With r2SCAN+rVV10, we obtain for BaSe4Y2 in Pnma an a-axis lattice thermal conductivity at 300 K (r2SCAN, phonon BTE) of 1.84 W m-1 K-1, a phonon thermal conductivity along b at 300 K from r²SCAN Boltzmann transport calculations of 4.08 W m-1 K-1, a lattice thermal conductivity κL in the c direction at 300 K from the phonon BTE with the r2SCAN functional of 1.90 W m-1 K-1, a Λ50 at 300 K (phonon BTE, r2SCAN) of 24.6 nm, a lattice contribution to the thermal conductivity at 300 K (directional average, single isotope per element, r2SCAN + BTE) of 2.65 W m-1 K-1 and a τ_4ph⁻¹/τ_tot⁻¹ for heat-carrying modes (r2SCAN-BTE, T = 300 K) of 7.2 %.

With r2SCAN+D4, we obtain for IO3 in P-1 a κ_lat along the highest-conductivity axis (T = 300 K, r2SCAN+rVV10) of 4.9 W m-1 K-1.

Calculations on Ba2GeAs2 in P21/c with HSE06 with spin-orbit coupling where it matters, over all directions yield an electron effective mass of 0.57 mₑ.

Calculations on Cd2SSe2Zn in Cmc21 with Boltzmann equation in r2SCAN+rVV10 yield a wave-like tunneling fraction of the lattice thermal conductivity at 300 K from the Boltzmann transport equation with r2SCAN of 2.00 %, a κL,max/κL,min at 300 K (r2SCAN, BTE) of 1.12, a minimum over directions of the lattice thermal conductivity κl at 300 K from r2SCAN Boltzmann transport of 4.63 W m-1 K-1, a mean relative phonon linewidth at 300 K (BTE, r2SCAN) of 2.12 % and an average lattice thermal conductivity at 300 K (r2SCAN+rVV10) of 4.94 W m-1 K-1.

With DFT-r2SCAN, we obtain for Ba2O5Y2 in Pbam a mass per unit volume of 5.47 g/cc, a decomposition energy ΔEd (compound minus competing phases) of 51 meV/atom and an E_coh of 6.30 eV atom⁻¹.

With DFT-r2SCAN, we obtain for GdMoO5 in P21/c (remark: the magnetic order is undecided) a magnetic moment per atom of 0.0 Bohr magnetons per atom.

With r2SCAN+rVV10, we obtain for F6PdTl in C2/c a mean atomic volume of 14 Å³/atom.

Calculations on Hf2OZr in Cc with r2SCAN, with independent particles yield an extinction coefficient k of the film at 193 nm of 1.82, a n (film, λ = 193 nm) of 1.63 and an absorber thickness for OD = 3 at λ = 193 nm of 59 nm.

With DFT-r2SCAN, we obtain for Pm2S3 in R-3c (remark: 4f levels left out) a calculated band gap of 2.8 eV.

With r2SCAN, from the optical spectrum, we obtain for C3InZr4 in P63/mmc a ħω_p (Drude) of 3.09 eV.

With DFT-r2SCAN, we obtain for pyrochlore Lu2O7Sn2 a fraction of the positive contribution to thermal expansion canceled by modes with negative Grüneisen parameters at 300 K (r2SCAN) of 0.00 % and a r2SCAN full-QHA average linear CTE at 300 K of 9.8 ppm/K. Experiment gives Lu2O7Sn2 (Fd-3m) a linear thermal expansion coefficient of 8.97 10⁻⁶/K (powder, 298 to 1273 K, high-temperature X-ray diffraction).

With DFT-r2SCAN, we obtain for a (11-21)-oriented O6Sc2Te surface in P321 a γ_surf of 1.3 J/m2.

With DFT-r2SCAN, we obtain for a (01-12)-oriented PdTe5 surface in P-3m1 a work function of 5.0 eV.

Calculations on AgZn5 in P-62m (wavelength: 1064, thickness: 10) with PBEsol, for the best-conducting or the mean polarisation yield a lowest plasmon excitation energy (polarization-averaged or polarized along the best-conducting direction) of 11.54 eV.

With r2SCAN+rVV10, we obtain for Ga2La5Rh in Pbam a formation enthalpy of -0.6 eV atom⁻¹.

Calculations on Bi2CdO2Se2 in P42/nmc with r2SCAN+rVV10 yield a mass per unit volume of 8.30 g/cc, a decomposition energy ΔEd (compound minus competing phases) of 16 meV/atom and an E_coh of 3.49 eV atom⁻¹.